| Crystal | Space group | System | measured | Theory | Remark | Result |
|---|---|---|---|---|---|---|
| Cr2Pd6Ni | Fmmm | - | - | hybrid DFT (HSE06) | not the ground state | net spin moment 0.9 μB/atom |
| stannite Cu2ZnGeSe4 | I-42m | - | - | HSE03 | - | calculated electronic gap between occupied and empty levels 0.694 eV |
| Sc3RhGaAl2Sn2 | - | (010)-oriented film, ~12 Å thick ({10-10} of the parent hexagonal lattice), outermost Sc replaced by Hf | - | DFT-PBEsol | - | density of states within about 0.2 eV of the Fermi energy 0.327 states/eV per atom |
| ordered Hg0.25Zn0.75S | Pmn2_1 | - | - | r²SCAN+D3(BJ)-ATM | - | calculated widest gap in the density of states around EF 1.739 eV; calculated electronic gap between occupied and empty levels 1.739 eV |
| Fe5CoNi4 | P4/m | - | - | r²SCAN+rVV10 | - | net spin moment 1.9 μB/atom |
| FeCo5Ga4(110) surface | P4/mmm | film 4.0 angstroms in thickness | - | DFT (r2SCAN) | doubtful | specific surface energy 1.7 J/m² |
| Nb3TeI7 | P3m1 | 2D sheet, 3 ML | - | HSE12s | doubtful | ionization potential 4.0 eV |
| Ba2CaGa2P4 | C2/m | - | - | DFT-PBEsol | - | formation enthalpy -0.9 eV per atom |
| NbAu2Zn3 | P4/mmm | (101) surface, 11.1 Å film | - | r²SCAN+SOC | - | work function 4.7 eV |
| Cs4Mg2Pb2As3P | Fmm2 | - | - | DFT (r2SCAN) | - | density ρ 5.001 g/cc; mean nearest-neighbour (NN) spacing 3.149 Å; unit cell dimension a 9.911 Å; lattice constant b 10.27 Å; unit-cell parameter c 16.32 Å; P–neighbour distance averaged over the 4 closest atoms 2.795 Å |
| Ti2TaZn6(10-10) surface | P6/mmm | film 6.3 angstroms in thickness | - | r²SCAN+SOC | - | specific surface energy 1.8 J/m² |
| Ti5Sn3 | P63/mcm | Bi substituting for Ti (8-fold site), 1 in 20 | - | hybrid DFT (HSE06) | - | density of states within about 0.4 eV of the Fermi energy 0.557 states/eV per atom |
| ordered Sn0.25Ge0.375Si0.375 | Amm2 | neutral v(Sn) center, 32-atom cell, chemical potentials of the pure elements | - | hybrid DFT (HSE06) | doubtful: it includes the strain energy of another functional's geometry | defect formation energy 2.6 eV |
| Ca2HgSn | Fm-3m | (110) surface, 16.0 Å film | - | DFT (r2SCAN) | doubtful: the gap is so narrow that the bands may be crossed or inverted | calculated band gap 0.0 eV |
| CsRbSb2S4 | C2 | (100) surface, 11.8 Å film | - | optPBE-vdW | - | calculated band gap 1.7 eV |
| HfTaW2Si2 | Fmm2 | neutral Ta(W) center, 36-atom cell, chemical potentials of the pure elements | - | DFT (r2SCAN) | - | defect formation energy -0.8 eV |
| Sb2SSeI2 | Pm | Br(S) center, site fraction 1/4 | - | DFT (LDA) | - | calculated widest gap in the density of states around EF 0.759 eV; calculated electronic gap between occupied and empty levels 0.000 eV |
| CdZn2Se3 | - | 2D sheet | - | DFT (LDA) | - | E_vac − E_CBM 4.1 eV |
| Sr2OsH6(110) surface | Fm-3m | film 5.3 angstroms in thickness | - | DFT (r2SCAN) | - | calculated min. direct gap 2.227 eV |
| CaCuAs | P-6m2 | - | - | DFT (LDA) | doubtful: it includes the strain energy of another functional's geometry | formation enthalpy -0.8 eV per atom |
| ordered Cd0.25Zn0.75O | I-42m | - | Cd0.25Zn0.75O (alloy, P63mc): band gap 2.46 eV (film, near-band-edge luminescence) | HSEsol | - | calculated band gap 1.8 eV |
| TaCrMo4C4 | P2/m | - | - | hybrid DFT (HSE06) | - | density of states within about 0.4 eV of the Fermi energy 0.385 states/eV per atom; degree of spin polarisation around EF 2.20 %; max. atomic spin moment ms 2.517 μB |
| Sc2NO(001) surface | C2/c | film 11.1 angstroms in thickness | - | DFT-PBEsol | doubtful: the cell isn't fully relaxed | density of states within about 0.2 eV of the Fermi energy 0.276 states/eV per atom |
| NbW3S7Te | P3m1 | P(S) center (site 4 of 7), site fraction 1/21 | - | r²SCAN+D3(BJ) | - | ΔE_sub 1.7 eV |
| Cd5Zn2S7 | P1 | - | - | DFT (r2SCAN) | - | calculated widest gap in the density of states around EF 1.730 eV; calculated electronic gap between occupied and empty levels 1.730 eV |
| MgZr6Sn | P-6m2 | neutral v(Zr) center (site 2 of 2), 24-atom cell, chemical potentials of the pure elements | - | DFT-PBEsol | - | defect formation energy 2.2 eV |
| Pd5CuIn4(110) surface | P4/mmm | film 4.5 angstroms in thickness | - | DFT (r2SCAN) | - | work function 4.5 eV |
| TaNbC2 | R3m | (11-20) surface, 4.6 Å film | - | DFT (r2SCAN) | - | density of states within about 0.2 eV of the Fermi energy 0.473 states/eV per atom |
| InGeTe3 | P-31m | - | - | r²SCAN+D3(BJ)-ATM | doubtful | conduction-band effective mass 0.41 m_e |
| YNi2In(10-10) surface | P6_3/mmc | film 3.8 angstroms in thickness | - | DFT-PBEsol | - | work function 3.2 eV |
| SrRh2Bi2 | P2_1/m | - | - | PET-OMAD-S (machine-learned potential) | - | formation enthalpy -0.4 eV per atom |
| TiMoN | I41md | (110) surface, 5.9 Å film | - | WC | - | calculated band gap 0.0 eV |